First-principles data

According to r²SCAN+SOC, SrMnSb2 (space group P4/nmm) has a largest local spin magnetic moment μ$_{spin}$ of 4.115 μ_B and a largest magnitude of the atomic orbital moment μ$_L$ of 0.025 μ_B. In experiments on SrMnSb2 (orthorhombic Pnma), the ordered moment is 3.8 μB (for Mn, neutron diffraction).
According to r²SCAN+D3(BJ), Ti$_2$HfTe$_6$ (space group No. 162) (biaxial ε$_∥$ = +2.4%, (0001) plane) has an ε$_⊥$ (normal to the (0001) plane) of -1.419 %.
At the DFT (PBEsol) level, Cu$_2$Tl$_2$STe (space group No. 38) shows a V/N of 25.7 Å3/atom.
At the rVV10 level, C$_{22}$H$_{18}$N$_2$O$_2$S$_4$ (space group No. 14) shows a V/N of 10.8 Å3/atom. In experiments on it, the volume is 11.51 Å³/atom (298 K, diffraction).
According to PET-OMAD-S (machine-learned potential), Zn$_4$Zr$_3$Si$_2$ (space group No. 189) (remark: without LO-TO splitting) has an ω$_{max}$(Γ) of 351 cm^-1.
According to HSE06+D3(BJ), CH8N4O4S (space group P-1) (remark: doubtful) has a hole effective mass m$_h$* harmonically averaged over directions of 4.297 m0.
According to HSE12s, CuLuO$_2$ (space group No. 166) ([1$\bar{1}$00] axis strained uniaxially by -2.4%) has a computed E$_g$ of 4.00 eV.
According to DFT (r2SCAN), RhOsSr$_2$O$_6$ (space group No. 148) has a heat of formation of -1.99 eV/atom.
According to DFT (r2SCAN), SnSrCs$_2$GeSe$_4$ (space group No. 8) has a m$_e$* of 0.43 m0.
At the DFT (r2SCAN) level, Ga$_2$In$_2$B$_4$AsP$_7$ (space group No. 1) (ordered P1 structure with 17% unlike-atom pairs) shows a V/N of 16.9 Å3/atom.
At the hybrid DFT (HSE06) level, Cd$_2$GeSiAs$_4$ (space group No. 121) shows an average DOS within approximately ±0.2 eV of the Fermi level of 0.033 states/eV per atom.
At the DFT (PBEsol) level, Hf2Ir3CuSi4 (space group P-4m2) shows a B$_0$ of 205 GPa.
At the DFT (r2SCAN) level, CoTiGe (space group No. 189) shows an average DOS within approximately ±0.2 eV of the Fermi level of 0.604 states/eV per atom, a spin polarization near E$_F$ of 17.60 % and a largest local spin magnetic moment μ$_{spin}$ of 0.552 μ_B.
At the DFT (LDA) level, CuN$_2$ (space group No. 166) (remark: without LO-TO splitting) shows an ω$_{max}$(Γ) of 363 cm^-1.
At the PET-MAD-S 1.6 (machine-learned potential) level, pyrite-type PtP2 (space group Pa-3) shows a polycrystalline P-wave velocity of 5.823 km s⁻¹, a S-wave velocity of the polycrystalline material of 3.496 km s⁻¹ and a Debye temperature derived from elastic moduli of 459.9 K.
At the SOGGA11 level, AgCa$_2$LiP$_2$ (space group No. 187) shows a Debye temperature derived from elastic moduli of 379.1 K.